With PET-MAD-S 1.6 (machine-learned potential), we obtain for rhombohedral Pb2CdSn2S5 [R-3m, #166] (under biaxial strain of -1.5% in the (0001) plane) an atomic volume of 24.2 A^3/atom.
With PET-OMAD-S (machine-learned potential), we obtain for rhombohedral ordered Ge0.625Si0.375 [R3m, #160] (-1.2% strain applied along the [11-20] axis) an atomic volume of 21.4 A^3/atom.
Calculations on orthorhombic HgMg3TeSe3 [Amm2, #38] with LDA yield an atomic volume of 27.4 A^3/atom.
With GGA-PBEsol, we obtain for GaAl2N3 [I4/mmm] (-2.4% biaxial strain in the (001) plane) an atomic volume of 8.4 A^3/atom.
With r²SCAN+rVV10, we obtain for SnSe2 [I-42d] an atomic volume of 30.5 A^3/atom. Experimentally, SnSe2 (P-3m1) has a volume of 25.73 Å³/atom (diffraction).
With HSE, we obtain for monoclinic K3NaN4F2 [Cm, #8] an atomic volume of 17.4 A^3/atom.
With r²SCAN, we obtain for hexagonal RbIF2 [P6_3/mmc, #194] an atomic volume of 28.8 A^3/atom.
With LDA, we obtain for B2PSb [P-4m2] an atomic volume of 14.2 A^3/atom.
Calculations on tetragonal PdPtAl4 [P4/mmm, #123] with GGA-PBEsol yield an atomic volume of 17.0 A^3/atom.
With LDA, we obtain for InBiS [C2/m] an atomic volume of 27.9 A^3/atom.
With LAK, we obtain for cubic Ni2AuGa [Fm-3m, #225] an atomic volume of 13.7 A^3/atom.
With LDA, we obtain for LiO8 [C2/m] an atomic volume of 9.2 A^3/atom.
With GGA-PBEsol, we obtain for tetragonal Ir3Ge [I4/mcm, #140] an atomic volume of 14.1 A^3/atom.
Calculations on tetragonal Pb5C4Ge [I-4m2, #119] with PET-OMat-S (machine-learned potential) yield an atomic volume of 21.7 A^3/atom.
With SCAN+rVV10, we obtain for tetragonal Pd3Au [I4/mmm, #139] (under biaxial strain of -2.25% in the (100) plane) an atomic volume of 15.1 A^3/atom.
With GGA-PBEsol, we obtain for orthorhombic BaSr2S3 [Immm, #71] an atomic volume of 29.8 A^3/atom.
With GGA-PBEsol, we obtain for orthorhombic Mg3CdIn2Bi2 [Fmmm, #69] an atomic volume of 24.7 A^3/atom.
Calculations on trigonal NaFeO6Cl [P312, #149] with LDA+U yield an atomic volume of 10.3 A^3/atom.
With GGA-PBEsol, we obtain for tetragonal AgRu7 [P4/mmm, #123] an atomic volume of 13.8 A^3/atom.
Calculations on cubic LuSeCl [F-43m, #216] with SevenNet-0+D3(BJ) (machine-learned potential) yield an atomic volume of 23.5 A^3/atom.
Calculations on NiCu2Sn2 [P-6m2] with AM05 yield an atomic volume of 15.9 A^3/atom.
With GGA-PBEsol, we obtain for hexagonal InYAl [P6_3/mmc, #194] an atomic volume of 22.3 A^3/atom.
With PET-MAD-S 1.6 (machine-learned potential), we obtain for Sr4Po3S [Pm-3m] an atomic volume of 36.8 A^3/atom.
With MS-B86bl, we obtain for trigonal Hf6CNO [P312, #149] an atomic volume of 15.4 A^3/atom.
With GGA-PBEsol, we obtain for rhombohedral AgCuCl6 [R-3, #148] an atomic volume of 21.8 A^3/atom.
With r²SCAN, we obtain for tetragonal Nb2MoRu4Cu [P4/mmm, #123] an atomic volume of 14.7 A^3/atom.
Calculations on rhombohedral CsSr2O6I [R3, #146] with r²SCAN yield an atomic volume of 18.0 A^3/atom.
Calculations on tetragonal ZrPt8 [I4/mmm, #139] with GFN1-xTB (tight binding) yield an atomic volume of 18.0 A^3/atom.
With PET-OMat-S+D3(BJ) (machine-learned potential), we obtain for trigonal Ga3Al3TeSe2S3 [P31m, #157] (under biaxial strain of +2% in the (0001) plane) an atomic volume of 24.3 A^3/atom.
With GFN1-xTB (tight binding), we obtain for monoclinic ordered Ge0.25Si0.75 [Cc, #9] an atomic volume of 20.8 A^3/atom.
Calculations on Ta6CN5 [P-6m2] with optB88-vdW yield an atomic volume of 11.1 A^3/atom.
Calculations on PbMgBiH [P4/nmm] with rSCAN yield an atomic volume of 23.3 A^3/atom.